Task: estimate the PBEsol result for Na4VSiF12 (R-3m) (remark: doubtful).
Answer: density of states within about 0.4 eV of the Fermi level 0.210 states/eV per atom and spin polarisation near the Fermi level 99.87 %

Q: What does r2SCAN give for In3Al2As5 (Cm) (-1.5% biaxial strain in the (001) plane)?
A: The volume is 25.6 Å³ per atom.

Q: What does MACE-MPA-0 (machine-learned potential) give for Na₅CoSO₂ (No. 123) (-1.5% biaxial strain in the (001) plane) (remark: without LO-TO splitting)?
A: The highest zone-center phonon frequency is 647 cm⁻¹.

Q: What does revPBE+D3(BJ) give for CaHBr (No. 129) (+2% biaxial strain in the (001) plane) (remark: without LO-TO splitting)?
A: The highest zone-center phonon frequency is 997 cm⁻¹.

Task: estimate the MACE-MPA-0+D3(BJ) (machine-learned potential) result for In₄Se₃S (No. 156) (+2% biaxial strain in the (0001) plane).
Answer: energy relative to the unstrained cell 6.237 meV/atom and mean in-plane stress, positive in tension 1.629 GPa

Task: estimate the PBE result for L12 PtNi₃ (at 8 GPa).
Answer: lowest optical phonon at the zone centre (negative if imaginary) 161.2 cm⁻¹

Task: estimate the PBE result for FeGe₂ (No. 69).
Answer: volume 14.4 Å³ per atom

Task: estimate the LDA result for Cd₄Hg₂STe₅ (No. 156).
Answer: lowest optical phonon at the zone centre (negative if imaginary) 15.32 cm⁻¹

Task: estimate the rVV10 result for HfSTe (No. 156) (remark: without LO-TO splitting).
Answer: highest zone-center phonon frequency 269 cm⁻¹

Q: What does r2SCAN give for Pb₂SnTiO₆ (No. 25)?
A: The volume is 13.3 Å³ per atom.

Task: estimate the r2SCAN result for a sheet of TiPtS2Te2 (on the lattice of ZrPtS2Te2) (remark: doubtful).
Answer: ionization potential 4.87 eV

Q: What does PBEsol give for KYF₄ (No. 166)?
A: The mean electron effective mass is 0.55 electron masses.

Q: What does PBEsol give for Ba₂Fe₂OS₂F₂ (No. 139)?
A: The formation energy is -2.03 eV per atom.

Q: What does PBE give for V10Sn3Si3 (P-62m)?
A: The theoretical band gap is 0.00 eV.

Task: estimate the PBEsol result for TaP (No. 187) (on the lattice of MoP) (remark: without LO-TO splitting).
Answer: highest zone-center phonon frequency 428 cm⁻¹
As measured, unstrained TaP (I41md) has a highest zone-centre phonon of 411 cm⁻¹ (single crystal, Raman at room temperature).

Task: estimate the PBE result for PbAs₂S₄ (No. 62).
Answer: mean electron effective mass 0.27 electron masses

Q: What does MS2 give for LaScO₃ (No. 167) (on the lattice of LaLuO3)?
A: The mean electron effective mass is 1.18 electron masses.

Task: estimate the PBEsol result for Sc2ZrAs2S2 (Pmmm).
Answer: density of states within about 0.2 eV of the Fermi level 0.391 states/eV per atom

Task: estimate the MS2 result for K₃Sb (No. 194) (remark: doubtful: it includes the strain energy of another functional's geometry).
Answer: formation energy -0.42 eV per atom
Experimentally, it has a formation enthalpy of -188 kJ/mol (hexagonal DO18, 298 K).

Task: estimate the PBE result for NaLi₂F₃ (No. 139) (-2% uniaxial strain along [001]).
Answer: lattice constant a 3.113 Å, lattice constant c 12.50 Å, density 2.574 g/cm³, mean distance to the nearest neighbour 1.990 Å, shortest distance from Na to its first shell of neighbours 2.200 Å and longest distance from Na to its first shell of neighbours 2.201 Å

Task: estimate the SevenNet-0 (machine-learned potential) result for Hf₃V₂N₅ (No. 166).
Answer: lowest optical phonon at the zone centre (negative if imaginary) 62.19 cm⁻¹

Task: estimate the PBEsol result for FeO (No. 166).
Answer: net magnetic moment 0.00 μB per atom

Q: What does PBE give for Ag₂PdPbO₄ (No. 119) (at 4.5 GPa)?
A: The volume is 13.7 Å³ per atom.

Task: estimate the LDA result for wurtzite GaAs (No. 186).
Answer: lowest optical phonon at the zone centre (negative if imaginary) 57.06 cm⁻¹

Q: What does PBEsol give for Ru₃AuAlB₇ (No. 6) (-1% biaxial strain in the (001) plane)?
A: The volume is 10.1 Å³ per atom.

Task: estimate the PBEsol result for Al₅InN₆ (No. 123).
Answer: hole mass (harmonic mean over directions) 0.446 m_e

Task: estimate the PBEsol result for CrSi2 (P6422) (-2.25% biaxial strain in the (0001) plane) (remark: without LO-TO splitting).
Answer: highest zone-center phonon frequency 502 cm⁻¹
In the lab, CrSi2 (P6222) shows a highest zone-centre phonon of 456 cm⁻¹ (the highest Raman-active mode, at 295 K, by Raman spectroscopy, on a single crystal).

Q: What does PBE give for cotunnite-type SrH₂ (-1.2% biaxial strain in the (001) plane)?
A: The lowest optical phonon at the zone centre (negative if imaginary) is 75.61 cm⁻¹, the mean electronic relative permittivity is 4.110 and the long-wavelength refractive index (mean over directions) is 2.027.

Task: estimate the GFN1-xTB (tight binding) result for B₆P₅N (No. 8) (+4.5% shear strain between [100] and [010]).
Answer: theoretical band gap 1.79 eV

Task: estimate the PBEsol result for Ge3Si (R3m) (-2.25% biaxial strain in the (0001) plane, other dimensions held).
Answer: lowest optical phonon at the zone centre (negative if imaginary) 63.95 cm⁻¹

Task: estimate the LDA result for YIn₃N₄ (No. 221).
Answer: density 7.971 g/cm³, mean distance to the nearest neighbour 2.336 Å, lattice constant a 4.672 Å and mean distance from the In site to its 6 nearest neighbours 2.336 Å

Task: estimate the WC result for LiPdGa2 (Fm-3m).
Answer: density of states within about 0.2 eV of the Fermi level 0.251 states/eV per atom and mean Fermi velocity 10.34 10⁵ m/s